We ran r2SCAN+rVV10 on Sr2ZnMoO6 (space group I4/m) and found that its mean atomic volume is 12 Å³ per atom. Experimentally, it has a volume of 12.46 Å³/atom (diffraction).

When orthorhombic Cr3Au5 (space group Cmmm, orthorhombic) is calculated with r2SCAN+rVV10, the E_form is -0.1 eV atom⁻¹.

When NaTl-type NaIn is calculated with r2SCAN, the E_form is -0.3 eV atom⁻¹.

When the (310) surface of LiY2Si2 (space group P4/mbm) is calculated with r2SCAN, the electron work function is 3.5 eV.

When monoclinic Ag2InTe3 (space group Cc, monoclinic) is calculated with r2SCAN+rVV10, the calculated band-gap energy is 0.0 eV.

We ran r2SCAN on tetragonal Fe3Co5 (space group P4/mmm, tetragonal) and found that its surface energy γ of the lowest-energy face in its most stable termination is 2.42 J/m² and its WF of the most easily formed facet in its most stable termination is 4.78 eV.

When monoclinic HgSn3SbAs (space group P21/m, monoclinic) is calculated with r2SCAN+rVV10, the mean atomic volume is 26 Å³ per atom.

We ran r2SCAN on cubic Co25Ni4 (space group I-43m, cubic) and found that its largest atom-resolved magnetic moment is 2.06 Bohr magnetons, its magnetization is 1.78 T, its absolute value of the spin polarization at EF is 76 % and its ferromagnetic stabilization energy relative to the lowest competing magnetic order is 33 meV per magnetic atom.

We ran r2SCAN on Ca2AlGe2 (space group Immm) and found that its mean atomic volume is 23 Å³ per atom.

When monoclinic Sc6As2S (space group C2/m, monoclinic) is calculated with r2SCAN (remark: the magnetic order is undecided), the largest atom-resolved magnetic moment is 0.25 Bohr magnetons, the magnetization is 0.00 T, the absolute value of the spin polarization at EF is 0.00 % and the ferromagnetic stabilization energy relative to the lowest competing magnetic order is -4 meV per magnetic atom.

When the (010) face of orthorhombic KPd5Sb3 (space group Cmcm, orthorhombic) is calculated with r2SCAN, the E_surf is 0.8 J/m².

We ran r2SCAN on the (100) face of monoclinic Mn4Al3 (space group C2/m, monoclinic) and found that its E_surf is 1.4 J/m².

When tetragonal Ac5GaTe4 (space group I4/m, tetragonal) is calculated with r2SCAN, the E_form is -1.6 eV atom⁻¹.

We ran HSE06 on MnSn(BO3)2 (space group R-3) and found that its calculated smallest direct gap is 4.23 eV, its theoretical density is 4.78 g/cc and its energy above the lowest-energy combination of other phases is -13 meV atom⁻¹. When MnSn(BO3)2 (R-3) is measured, the density is 4.73 g/cm³ (tusionite, dolomite type, measured specific gravity).

We ran band alignment in G0W0 (on r2SCAN's bands) on the (101) face of scheelite-type sodium technetate(VII) (space group I41/a, tetragonal) (remark: about 1.1 eV more on a face of like energy) and found that its IP (G0W0) is 8.39 eV, its G0W0 electron affinity is 3.09 eV and its G0W0 driving force for oxygen evolution at pH 7 is 3.14 eV.

We ran r2SCAN on monoclinic Ag2GeS3 (space group P21/c, monoclinic) and found that its total magnetic moment per atom is 0.0 μB per atom.